Relaxed structures from a DFT study of Cr on Si's site in ZrSiO4 (I41/amd)

They can include metastable forms and reference structures, such as a clean host or a free molecule. Learned potentials proposed many of the starting structures, and made any amorphous part.

A periodic cell (CrO64Si15Zr16, charge +1, net moment 1 μB), relaxed in DD-RSH-CAM with forces of up to 0.26 eV/Å left:
96
Lattice="6.6226 -6.6226 5.988 6.6226 6.6226 5.988 -6.6226 -6.6226 5.988" pbc="T T T"
O -1.205 -1.651 2.658
O 1.207 -1.652 2.66
Si 0 -1.648 3.739
Zr 3.388 1.657 3.751
O 3.316 -2.862 4.163
O 3.32 -0.441 4.162
O 0.001 -2.853 4.82
O -0.005 -0.423 4.803
Zr 0 -4.965 5.237
Si 3.314 -1.652 5.238
O -4.539 -4.961 5.673
O -2.11 -4.964 5.655
O 2.112 -4.966 5.655
O 4.54 -4.97 5.673
O 2.111 1.658 5.66
O 4.532 1.658 5.666
O 2.103 -1.648 6.312
O 4.524 -1.647 6.314
Si -3.315 -4.965 6.736
Si 3.316 -4.966 6.736
Zr 0 -1.662 6.733
Zr 6.623 -1.579 6.724
Si 3.314 1.658 6.74
Zr 6.624 4.896 6.724
O 0.001 -6.174 7.148
O 6.645 -6.214 7.139
O 0.001 -3.757 7.148
O 6.601 -3.716 7.14
O 6.623 0.462 7.158
O 6.624 2.854 7.159
O -3.308 -6.172 7.815
O 3.313 -6.171 7.817
O -3.312 -3.76 7.817
O 3.31 -3.759 7.816
O 3.317 0.451 7.815
O 3.318 2.865 7.815
Zr -3.307 -8.279 8.232
Zr 3.309 -8.279 8.232
Si 0.001 -4.965 8.215
Cr 6.623 -4.965 8.234
Zr 3.309 -1.65 8.232
Si 6.623 1.658 8.248
O -1.206 -8.272 8.648
O 1.208 -8.271 8.648
O -1.207 -1.66 8.648
O 1.207 -1.659 8.648
O 5.417 -1.655 8.648
O 7.829 -1.657 8.646
O -1.194 -4.965 9.306
O 1.195 -4.965 9.306
O 7.876 -4.99 9.319
O 5.371 -4.942 9.319
O 5.415 1.658 9.316
O 7.832 1.657 9.316
Si 0.001 -8.274 9.723
Zr 3.235 -4.965 9.74
Si 0 -1.657 9.723
Si 6.624 -1.659 9.727
Zr 3.319 1.658 9.731
Zr 9.928 1.657 9.73
O 9.938 -0.447 10.15
O 3.309 -9.483 10.15
O 3.307 -7.062 10.151
O 3.304 -2.867 10.15
O 9.941 -2.868 10.151
O 3.308 -0.445 10.151
O 0.001 -9.477 10.804
O 0 -7.056 10.798
O 0.001 -2.874 10.798
O 6.629 -2.885 10.79
O 0 -0.453 10.803
O 6.623 -0.455 10.808
Zr 0.001 -11.588 11.159
Si 3.31 -8.274 11.226
Zr 0.001 -4.966 11.228
Si 3.31 -1.656 11.226
Si 9.937 -1.656 11.226
Zr 6.624 -4.965 11.296
O 4.514 -4.966 11.648
O 2.092 -4.965 11.655
O 2.098 -8.27 12.301
O 4.519 -8.273 12.301
O 2.1 -1.661 12.302
O 4.521 -1.659 12.3
O 8.728 -1.657 12.301
O 11.149 -1.659 12.301
Si 3.31 -4.966 12.729
Zr 6.624 -1.647 12.722
O 6.623 -6.171 13.145
O 6.624 -3.76 13.145
O 3.307 -6.173 13.803
O 3.307 -3.758 13.804
Zr 3.314 -8.274 14.219
Si 6.624 -4.965 14.221
O 5.418 -4.965 15.296
O 7.829 -4.965 15.296

A periodic cell (CrO64Si15Zr16, net moment 2 μB), relaxed in DD-RSH-CAM with forces of up to 0.11 eV/Å left:
96
Lattice="6.6226 -6.6226 5.988 6.6226 6.6226 5.988 -6.6226 -6.6226 5.988" pbc="T T T"
O -1.207 -1.644 2.665
O 1.208 -1.643 2.665
Si 0 -1.655 3.741
Zr 3.334 1.655 3.769
O 3.312 -2.862 4.165
O 3.321 -0.447 4.166
O 0.001 -2.866 4.814
O 0 -0.452 4.825
Zr -0.001 -4.967 5.239
Si 3.313 -1.655 5.24
O -4.516 -4.968 5.655
O -2.101 -4.967 5.666
O 2.102 -4.968 5.665
O 4.516 -4.967 5.655
O 2.115 1.655 5.698
O 4.532 1.655 5.672
O 2.105 -1.656 6.315
O 4.522 -1.648 6.314
Si -3.313 -4.968 6.739
Si 3.313 -4.967 6.739
Zr 0 -1.662 6.73
Zr 6.624 -1.633 6.71
Zr 6.623 4.943 6.711
Si 3.326 1.655 6.756
O 6.622 -6.225 7.053
O 6.623 -3.71 7.054
O 0.001 -6.174 7.152
O 0.001 -3.761 7.152
O 6.623 0.451 7.161
O 6.623 2.86 7.161
O -3.323 -6.175 7.815
O 3.324 -6.175 7.815
O -3.324 -3.76 7.815
O 3.324 -3.76 7.815
O 3.329 0.445 7.827
O 3.329 2.865 7.828
Zr -3.314 -8.276 8.232
Zr 3.315 -8.276 8.235
Si 0 -4.967 8.228
Cr 6.623 -4.967 8.233
Zr 3.315 -1.659 8.234
Si 6.623 1.655 8.24
O -1.21 -8.261 8.64
O 1.21 -8.261 8.64
O -1.21 -1.674 8.64
O 1.21 -1.674 8.64
O 5.416 -1.669 8.653
O 7.831 -1.668 8.653
O -1.205 -4.967 9.307
O 1.205 -4.967 9.307
O 5.416 1.655 9.315
O 7.83 1.655 9.316
O 5.366 -4.967 9.414
O 7.88 -4.969 9.414
Si 0.001 -8.265 9.712
Si 0 -1.67 9.711
Si 6.623 -1.658 9.729
Zr 3.317 1.655 9.739
Zr 9.929 1.655 9.737
Zr 3.289 -4.967 9.759
O 3.311 -9.486 10.153
O 3.303 -7.069 10.154
O 3.303 -2.866 10.154
O 9.943 -2.866 10.154
O 3.312 -0.45 10.153
O 9.935 -0.45 10.153
O 0 -9.476 10.77
O 0 -7.059 10.795
O 0 -2.876 10.796
O 6.624 -2.862 10.812
O 0 -0.459 10.77
O 6.623 -0.446 10.802
Zr 0.001 -11.59 11.191
Si 3.31 -8.277 11.228
Zr 0.001 -4.967 11.228
Si 3.31 -1.657 11.228
Si 9.936 -1.657 11.228
Zr 6.623 -4.968 11.265
O 2.092 -4.968 11.661
O 4.509 -4.967 11.686
O 2.102 -8.27 12.301
O 4.518 -8.279 12.302
O 2.101 -1.665 12.301
O 4.519 -1.656 12.302
O 8.728 -1.656 12.303
O 11.144 -1.665 12.302
Si 3.298 -4.967 12.744
Zr 6.622 -1.651 12.717
O 6.623 -6.179 13.152
O 6.623 -3.756 13.152
O 3.294 -6.178 13.815
O 3.294 -3.757 13.816
Zr 3.308 -8.282 14.221
Si 6.623 -4.967 14.222
O 5.412 -4.967 15.292
O 7.834 -4.967 15.292

A periodic cell (CrO64Si15Zr16, charge -1, net moment 3 μB), relaxed in DD-RSH-CAM with forces of up to 0.11 eV/Å left:
96
Lattice="6.6226 -6.6226 5.988 6.6226 6.6226 5.988 -6.6226 -6.6226 5.988" pbc="T T T"
O -1.208 -1.618 2.663
O 1.208 -1.618 2.664
Si 0 -1.65 3.737
Zr 3.283 1.655 3.803
O 3.307 -2.859 4.165
O 3.321 -0.448 4.17
O 0.001 -2.874 4.799
O 0 -0.475 4.847
Zr 0 -4.967 5.239
Si 3.313 -1.655 5.24
O -4.492 -4.968 5.632
O 4.493 -4.967 5.632
O -2.093 -4.967 5.681
O 2.094 -4.968 5.68
O 4.54 1.655 5.683
O 2.128 1.655 5.763
O 2.108 -1.661 6.315
O 4.52 -1.647 6.309
Si -3.317 -4.968 6.743
Si 3.318 -4.967 6.743
Zr 0 -1.664 6.721
Zr 6.624 -1.684 6.677
Zr 6.623 4.994 6.676
Si 3.352 1.655 6.783
O 6.623 -6.23 6.92
O 6.623 -3.705 6.92
O 0.001 -6.171 7.146
O 0.001 -3.764 7.146
O 6.623 0.444 7.167
O 6.623 2.867 7.167
O -3.35 -6.176 7.816
O 3.35 -6.175 7.816
O -3.35 -3.759 7.816
O 3.35 -3.759 7.816
O 3.358 0.44 7.847
O 3.358 2.87 7.847
Zr -3.321 -8.268 8.233
Zr 3.322 -8.269 8.235
Si 0 -4.967 8.233
Cr 6.623 -4.968 8.234
Zr 3.322 -1.666 8.234
Si 6.623 1.655 8.235
O -1.215 -8.232 8.621
O 1.215 -8.232 8.62
O -1.215 -1.703 8.621
O 1.215 -1.703 8.62
O 5.415 -1.695 8.651
O 7.831 -1.695 8.652
O -1.211 -4.967 9.302
O 1.211 -4.968 9.301
O 5.419 1.655 9.321
O 7.827 1.655 9.322
O 5.36 -4.967 9.548
O 7.885 -4.968 9.547
Si 0 -8.239 9.685
Si 0 -1.697 9.685
Si 6.623 -1.662 9.725
Zr 3.32 1.655 9.747
Zr 9.926 1.655 9.745
Zr 3.339 -4.967 9.792
O 3.316 -9.482 10.153
O 3.303 -7.07 10.158
O 3.302 -2.864 10.159
O 9.943 -2.864 10.158
O 3.316 -0.453 10.153
O 9.93 -0.453 10.153
O 0 -9.463 10.704
O 0 -0.472 10.704
O 0 -7.051 10.785
O 0 -2.884 10.785
O 6.623 -2.838 10.835
O 6.623 -0.439 10.787
Zr 0.001 -11.59 11.186
Si 3.311 -8.278 11.228
Zr 0.001 -4.968 11.228
Si 3.311 -1.657 11.228
Si 9.935 -1.657 11.228
Zr 6.623 -4.967 11.27
O 2.084 -4.967 11.671
O 4.496 -4.968 11.752
O 2.104 -8.269 12.297
O 4.515 -8.283 12.303
O 2.103 -1.665 12.297
O 4.515 -1.651 12.303
O 8.731 -1.651 12.303
O 11.142 -1.665 12.297
Zr 6.623 -1.648 12.709
Si 3.271 -4.967 12.771
O 6.623 -6.191 13.168
O 6.623 -3.744 13.167
O 3.265 -6.183 13.835
O 3.265 -3.752 13.835
Zr 3.301 -8.289 14.221
Si 6.623 -4.967 14.222
O 5.4 -4.967 15.277
O 7.846 -4.967 15.276

A periodic cell (CrO64Si15Zr16, charge -2, net moment 4 μB), relaxed in DD-RSH-CAM with forces of up to 0.12 eV/Å left:
96
Lattice="6.6226 -6.6226 5.988 6.6226 6.6226 5.988 -6.6226 -6.6226 5.988" pbc="T T T"
O -1.229 -1.635 2.691
O 1.196 -1.598 2.651
Si -0.001 -1.642 3.734
Zr 3.248 1.673 3.824
O 3.295 -2.847 4.157
O 3.311 -0.442 4.177
O 0.008 -2.873 4.793
O 0.056 -0.483 4.859
Zr 0 -4.968 5.24
Si 3.316 -1.652 5.239
O -4.484 -5.023 5.62
O 4.484 -4.911 5.62
O -2.094 -4.975 5.686
O 2.094 -4.96 5.686
O 4.544 1.659 5.693
O 2.129 1.622 5.809
O 2.122 -1.672 6.323
O 4.525 -1.657 6.303
Si -3.325 -4.966 6.745
Si 3.325 -4.969 6.746
Zr 0.012 -1.663 6.717
Zr 6.641 -1.719 6.655
Zr 6.605 5.03 6.654
Si 3.366 1.644 6.8
O 6.429 -6.275 6.852
O 6.816 -3.66 6.852
O -0.002 -6.169 7.14
O 0.003 -3.766 7.14
O 6.63 0.443 7.171
O 6.617 2.868 7.171
O -3.369 -6.163 7.828
O 3.333 -6.197 7.789
O 3.369 -3.772 7.828
O -3.332 -3.738 7.788
O 3.388 0.427 7.859
O 3.362 2.861 7.861
Zr -3.336 -8.253 8.235
Zr 3.319 -8.271 8.234
Si 0 -4.968 8.235
Cr 6.623 -4.968 8.234
Zr 3.337 -1.682 8.235
Si 6.623 1.655 8.232
O -1.228 -8.203 8.608
O 1.206 -8.229 8.606
O -1.205 -1.707 8.606
O 1.228 -1.732 8.608
O 5.427 -1.714 8.639
O 7.852 -1.678 8.679
O -1.212 -4.961 9.297
O 1.212 -4.974 9.297
O 5.422 1.653 9.327
O 7.824 1.658 9.327
O 5.315 -5.161 9.616
O 7.93 -4.774 9.615
Si -0.011 -8.225 9.668
Si 0.012 -1.71 9.668
Si 6.624 -1.67 9.722
Zr 9.928 1.667 9.75
Zr 3.374 -4.985 9.813
Zr 3.318 1.643 9.75
O 3.272 -7.09 10.149
O 9.975 -2.845 10.15
O 3.328 -0.465 10.145
O 3.303 -9.499 10.171
O 3.313 -2.87 10.165
O 9.944 -0.436 10.171
O -0.033 -9.462 10.659
O 0.034 -0.473 10.658
O 0.004 -7.046 10.774
O -0.003 -2.889 10.774
O 6.567 -2.828 10.848
O 6.615 -0.439 10.782
Zr 0 -11.59 11.205
Si 3.314 -8.281 11.228
Zr 0.001 -4.968 11.229
Zr 6.624 -4.967 11.25
Si 3.308 -1.66 11.227
Si 9.932 -1.654 11.228
O 2.079 -4.971 11.681
O 4.495 -4.934 11.797
O 4.532 -8.269 12.285
O 2.123 -8.239 12.306
O 2.099 -1.655 12.291
O 8.714 -1.665 12.284
O 11.124 -1.696 12.306
O 4.502 -1.64 12.311
Zr 6.612 -1.65 12.706
Si 3.258 -4.957 12.788
O 6.624 -6.194 13.171
O 6.622 -3.742 13.171
O 3.261 -6.174 13.849
O 3.236 -3.739 13.847
Zr 3.303 -8.288 14.222
Si 6.623 -4.967 14.222
O 5.397 -4.966 15.272
O 7.85 -4.968 15.272
